C4H5N5O2 (P21/c): calculated and measured properties

Volume: calculated: r²SCAN+rVV10 9.58 Å³/atom | experiment: 10.53 Å³/atom (298 K, diffraction)